compound & space group & system & theory & volume [Å³/atom] & observed \\
\hline
δ-magnesium borohydride & - & - & DFT (r2SCAN) & 8.6 & - \\
MnLiP & P4/nmm, #129 & - & HSE06+D3 & 16.0 & - \\
Cs5Cl4 & C2/m, #12 & - & DFT (PBE) & 50.9 & - \\
Ga2BeNi & P4mm, #99 & - & DFT (r2SCAN) & 12.7 & - \\
rock salt lanthanum phosphide & - & - & DFT (PBE) & 27.7 & volume = 27.18 Å³/atom (diffraction) \\
Y3Ru & Pnma & - & DFT (r2SCAN) & 26.9 & - \\
Mn2Sr2As2O & P-4m2, #115 & - & DFT (r2SCAN) & 21.6 & - \\
CaGdAgS3 & C2/m & - & r²SCAN+rVV10 & 22.1 & - \\
FeCoCa2O6 & P21/c, #14 & - & r²SCAN+U & 10.7 & - \\
PaScSr2O6 & I4/m, #87 & - & DFT (PBE) & 14.9 & - \\
BiPd & R3, #146 & - & DFT (r2SCAN) & 21.9 & BiPd (P63/mmc): volume = 22.04 Å³/atom (diffraction) \\
CsClO4·H2O & P21, #4 & - & r²SCAN+rVV10 & 14.7 & - \\
Rb2KCoF6 & P-1 & - & r²SCAN+U & 17.2 & - \\
Rb5In4I9 & P4 & - & DFT (r2SCAN) & 53.7 & - \\
B1 lanthanum monotelluride & - & - & DFT (PBEsol) & 32.6 & volume = 33.22 Å³/atom (diffraction) \\
CrBa4O5 & Cmcm, #63 & - & DFT (r2SCAN) & 19.6 & - \\
ordered Hf0.5Ti0.5NCl & P21/m, #11 & - & r²SCAN+rVV10 & 15.9 & - \\
ThUPdPt5 & P4/mmm & - & r²SCAN+rVV10 & 18.1 & - \\
BiGeTaO6 & Cc, #9 & - & r²SCAN+rVV10 & 11.6 & - \\
Zn2GaAsTe2 & Pmn21 & - & r²SCAN+rVV10 & 26.1 & - \\
TiTlCsO4 & I-4, #82 & - & DFT (PBE) & 23.1 & - \\
AuBa2Br2F3 & Cmme, #67 & spin-unpolarized & DFT (r2SCAN) & 25.2 & - \\
FeCsO2 & P41212, #92 & - & PBE+U & 19.3 & - \\
Cs2NiI4 & Cmcm & - & r²SCAN+rVV10 & 42.1 & - \\